Q: What does DFT (r2SCAN) give for NbRu5Si4 [P4/mmm]?
A: The formation energy is -0.61 eV atom⁻¹.

Task: estimate the AM05 result for La2CuAuZn4Ge2 [Amm2] (remark: doubtful: it includes the strain energy of another functional's geometry).
Answer: formation energy -0.52 eV atom⁻¹

Q: What does HISS give for ZrRuAuZn [Pmmm]?
A: The theoretical E_gap is 0.00 eV.

Task: estimate the RPA@r²SCAN result for PtSnO [P3m1] (remark: doubtful: it includes the strain energy of another functional's geometry).
Answer: formation energy -0.54 eV atom⁻¹

Task: estimate the PBEsol+SOC result for Mn2CoAl [F-43m] (-1% axial strain in the [001] direction).
Answer: magnetization M 1.77 μ_B/atom
As measured, unstrained Mn2CoAl (F-43m) has a saturation moment per atom of 0.5 μB (polycrystal, 5 K, SQUID magnetometry).

Task: estimate the DFT (PBEsol) result for Cd5Cu [P-3m1].
Answer: lowest ω_opt(Γ) (< 0 if imaginary) 18.88 cm⁻¹

Task: estimate the DFT (PBEsol) result for NiPd3Si8 [Pm-3m].
Answer: V/N 15.2 A^3/atom

Q: What does GFN1-xTB (tight binding) give for Ge2Si3C2 [R3m]?
A: The V/N is 16.4 A^3/atom.

Task: estimate the PBEsol+SOC result for Fe2Co [Cmmm].
Answer: magnetization M 2.27 μ_B/atom

Task: estimate the HSEsol result for Mg3ZnO4 [P3m1].
Answer: theoretical E_gap 3.74 eV

Task: estimate the DFT-LDA result for Sc2YAlO6 [R-3].
Answer: V/N 11.3 A^3/atom

Task: estimate the vdW-DF2 result for Rb2LiIrI2Br4 [C2/m].
Answer: formation energy -1.36 eV atom⁻¹